Simulation summary

Within HSEsol, Li substituting for Zn (Li(Zn)) in Sc₄AuZnGa₂ (#166) (1 in 4) is found to have a density of states within about 0.4 eV of the Fermi level of 0.433 states/eV per atom.
Ti4Al3 (P63/m) was studied in DFT-PBEsol (remark: without LO-TO splitting), where its highest zone-center phonon equals 353 cm⁻¹.
Ti3Co2Au3 (P-62m) was studied in PET-OMat-S (machine-learned potential), where its bulk modulus equals 156 GPa.
Ta₄PdIr₁₁ (#40) (far pair) was studied in MACE-MPA-0 (machine-learned potential), where its interaction energy of the pair (negative for attraction) equals -0.052 eV.
WCrFeAl (#216) was studied in PBEsol+DMFT, where its largest lasting moment of a d shell in the paramagnet equals 0.595 μB and its largest instantaneous moment of a d shell equals 1.926 μB.
Bi substituting for Ca (Bi(Ca)) in CaCu₂O₃ (#59) (1 in 8) was studied in DFT-HSE06 (remark: doubtful: the cells may differ in a second way, such as a distortion that only some of them made, so their differences needn't come from the stated change), where its substitution energy equals 3.53 eV.
Hf₃Zr₂Nb₂N₇ (#160) was studied in DFT-PBEsol, where its formation energy equals -1.70 eV per atom.
Within DFT-r2SCAN, a neutral Pd vacancy (V(Pd)) (next to 1 Al, 2 In and 9 Pd) in Pd₈InAl₂ (#2) (33-atom cell) is found to have a mean outward shift of the defect site's first shell of neighbours of -0.037 Å and a largest shift of a host atom of 0.184 Å.
Within DFT-HSE06, a CdInPSe(112̄0) slab (#160) (8.4 Å film) is found to have a surface energy of 0.47 J/m².
SrCd₂ (#74) was studied in r2SCAN+D3(BJ)-ATM, where its volume equals 28.4 Å³ per atom. Measurements on SrCd2 (Imma) find a volume of 28.46 Å³/atom (diffraction).
Within DFT-r2SCAN, ScSnGe₂ (#63) is found to have a mean distance from Sn to its 12 nearest neighbours of 3.127 Å.
Within N12, a NiIn₆Bi₂(101̄0) slab (#189) (20.6 Å film) (remark: doubtful: it includes the strain energy of another functional's geometry) is found to have a surface energy of 0.34 J/m².
a Ti₃TaSn₂(101̄0) slab (#164) (8.1 Å film) was studied in r2SCAN+SOC (remark: doubtful: it includes the strain energy of another functional's geometry), where its surface energy equals 1.76 J/m².
Within DFT-r2SCAN, Nb₄WC₂N₃ (#156) is found to have a density of states within about 0.4 eV of the Fermi level of 0.313 states/eV per atom.
Within DFT-PBEsol, a BiAlTe₃(010) slab (#11) (16.6 Å film) is found to have a mean distance to the nearest neighbour of 2.732 Å, a distance between the film's outermost nuclei of 15.79 Å and a shortest distance between two atoms of 2.567 Å.
Within r2SCAN+rVV10, Sn substituting for As (Sn(As)) (site 4 of 4) in In₂GaPAs₂ (#6) (1 in 8) (remark: doubtful: the moment doesn't fit the electron count, so bands are partly filled on this k-mesh) is found to have a calculated gap between filled and empty levels of 0.000 eV.
Within DFT-PBEsol, Ti₈GaC₄ (#12) (remark: doubtful: it relaxed to a cell whose proportions differ from the given one's by over 8%) is found to have a density of states within about 0.4 eV of the Fermi level of 0.603 states/eV per atom.
Cr substituting for Sn (Cr(Sn)) (site 1 of 2) in SnS₂ (#166) (1 in 12) was studied in r2SCAN+rVV10, where its lattice constant a equals 3.660 Å, its lattice constant c equals 52.45 Å, its mean distance from the doped site to its 6 nearest neighbours equals 2.434 Å and its change in volume per atom equals -2.418 %.
Within DFT-PBEsol, a neutral Te vacancy in IrPd2Te6 (P-31m) (27-atom cell) is found to have a density of states within about 0.4 eV of the Fermi level of 0.436 states/eV per atom.
Within DFT-HSE06, a LaCuIn₂(100) slab (#63) (9.0 Å film) is found to have a density of states within about 0.2 eV of the Fermi level of 0.406 states/eV per atom.
A neutral O vacancy (V(O)) (6-fold site) in Sr₆NbO₈ (#225) (30-atom cell, from the pure elements) was studied in N12, where its formation energy equals 6.51 eV.
Br substituting for B (Br(B)) in AlB2-type NbB₂ (12.5% Br) was studied in DFT-PBEsol, where its density of states within about 0.4 eV of the Fermi level equals 0.410 states/eV per atom.
Within rSCAN, Bi substituting for Si (site 3 of 3) in Mg9Si5 (P63/m) (1 in 10) (remark: doubtful: it includes the strain energy of another functional's geometry) is found to have a substitution energy of 0.15 eV.
Within HSE06+D3, CaMgP₂Se₆ (#146) is found to have a calculated smallest direct gap of 3.166 eV.
Within SCAN, a neutral Ca vacancy (V(Ca)) in CaH₂O₂ (#164) (45-atom cell, from the pure elements) (remark: doubtful: it includes the strain energy of another functional's geometry) is found to have a formation energy of 11.05 eV.
Within PET-OMat-S (machine-learned potential), Ag₁₂Sn₃Sb (#42) is found to have a bulk modulus of 74 GPa.
Within DFT-r2SCAN, a neutral Au vacancy (V(Au)) in Y₂Au₂In (#127) (30-atom cell) is found to have a density of states within about 0.4 eV of the Fermi level of 0.589 states/eV per atom.
Cu2InFeSe4 (I-42m) was studied in DFT-r2SCAN, where its volume equals 22.9 Å³ per atom.
Cd substituting for Ga (Cd(Ga)) (site 1 of 4) in Ga₄Al₄NP₇ (#1) (1 in 8) was studied in SevenNet-0 (machine-learned potential), where its substitution energy equals 1.00 eV.
Within r2SCAN+rVV10, a SrNi₂ZnF₈(100) slab (#65) (10.2 Å film) is found to have a surface energy of 0.82 J/m².
Zr₃Sn (#59) was studied in vdW-DF-cx (remark: doubtful: it includes the strain energy of another functional's geometry), where its formation energy equals -0.38 eV per atom.
Zn substituting for Ir (Zn(Ir)) (site 2 of 3) in Ir₃Co₄Pt (#99) (16.7% Zn) was studied in DFT-PBEsol, where its lattice constant a equals 2.635 Å, its lattice constant c equals 14.24 Å, its mean distance from the doped site to its 12 nearest neighbours equals 2.653 Å and its change in volume per atom equals -0.474 %.